Calculated properties

- ordered Mg0.8Zn0.2O [R-3m]: revPBE+D3(BJ) computed widest DOS gap near the Fermi level E_F 3.232 eV, computed HOMO-LUMO energy gap ΔE_HL 3.232 eV
- CoMnP2 [Pmn21]: GGA-PBEsol unit cell dimension a 3.010 angstrom, unit-cell parameter b 5.112 angstrom, c-axis lattice parameter 5.736 angstrom, ρ_calc 6.615 g/cm³, ⟨d_NN⟩ 2.213 angstrom, smallest interatomic separation 2.206 angstrom
- NaSnP(11-20) surface [P63mc], slab thickness = 5.9 Å: GGA-PBE ionization potential 4.2 eV
- Ga2Al4P2SbAs3 [P1]: GGA-PBEsol computed E_g 1.1 eV
- ordered Ge0.5Si0.5C [R3m], neutral germanium vacancy defect (Vac_Ge), 28-atom simulation cell, with respect to the elemental phases: PET-OMat-S (machine-learned potential) defect formation enthalpy ΔH_f 4.7 eV
- LaScCo2Te2 [P-4m2]: SevenNet-0 (machine-learned potential) volume per atom 21 Å3/atom
- half-Heusler TiPtSn [F-43m], substitutional vanadium on the titanium site, 1 in every 8 substituted: GGA-PBEsol computed widest DOS gap near the Fermi level E_F 0.458 eV, computed HOMO-LUMO energy gap ΔE_HL 0.000 eV
- MgZn4Te5 [R3m], (11-20) surface, 8.8 Å film: RPBE (remark: doubtful: it includes the strain energy of another functional's geometry) surface energy 0.2 J/m2
- TiS3 (titanium trisulphide) [P21/m], freestanding sheet, 1-layer slab: MACE-MPA-0+D3(BJ) (machine-learned potential) ΔE_f -1.1 eV/atom
- TiNbCN [P3m1], (11-20) surface, 5.9 Å film: PET-OMAD-S (machine-learned potential) surface energy 2.5 J/m2
- ZrSSe [P3m1], neutral S-on-Se antisite, 27-atom cell: HSE06@PBE computed widest DOS gap near the Fermi level E_F 1.576 eV, computed HOMO-LUMO energy gap ΔE_HL 1.576 eV [lab value: undoped ZrSSe (alloy, P-3m1): band gap = 1.32 eV (optical absorption)]
- TaTi7Si8 [Pmmm], substitutional niobium on the titanium site (Nb_Ti) (site 5 of 5), 1 in every 14 substituted: MACE-MPA-0 (machine-learned potential) substitution energy 0.4 eV
- HfTiN [Cmmm]: PET-OMAD-S (machine-learned potential) lowest Γ-point phonon frequency excluding acoustic modes (imaginary reported as negative) 124.2 cm-1
- YGa2AlN4 [Cmm2]: GGA-PBE CBM effective mass 0.22 mₑ
- NiAg2Cu2Al5(010) surface [Cm], slab thickness = 8.2 Å: GGA-PBE work function Φ 4.6 eV
- CdI2-type iron diiodide, neutral iron vacancy defect (Vac_Fe), 24-atom simulation cell: r²SCAN+rVV10 density of states within about 0.4 eV of the Fermi energy 0.674 states/eV per atom, spin polarisation of the electronic states near the Fermi level -20.22 %, total spin magnetic moment of the cell 2.535 Bohr magnetons, largest atomic spin magnetic moment 3.677 Bohr magnetons
- HfSnSe4 [C2/m], sheet, 2 layers: PBE+D3(BJ) cleavage energy 0.4 J/m2
- In2Al3As5 [Imm2], (100) surface, 8.3 Å film: PBE0@PBE computed minimum direct band gap 2.390 eV
- ScAlO3 (scandium orthoaluminate) [R-3]: WC (remark: doubtful: it includes the strain energy of another functional's geometry) ΔE_f -3.3 eV/atom
- TiGeO4 [Pnc2]: GGA-PBEsol static relative permittivity 26
- TeO2 [P43212], P substituting for O, 1 in 16: GGA-PBE total spin magnetic moment of the cell 1 Bohr magnetons, largest atomic spin magnetic moment 0.311 Bohr magnetons
- Na2HgSn(110) surface [F-43m], slab thickness = 7.6 Å: GGA-PBEsol ⟨d_NN⟩ 3.029 angstrom, extent of the slab's atomic coordinates along the surface normal 8.277 angstrom, smallest interatomic separation 2.910 angstrom
- SnGeSb2Te5 [Cm], neutral tellurium vacancy defect (Vac_Te) (site 4 of 5), 36-atom simulation cell: HSE (remark: doubtful) total spin magnetic moment of the cell 0.000 Bohr magnetons
- ordered W0.5Mo0.5N(100) surface [Imm2], slab thickness = 7.2 Å: rev-vdW-DF2 work function Φ 4.7 eV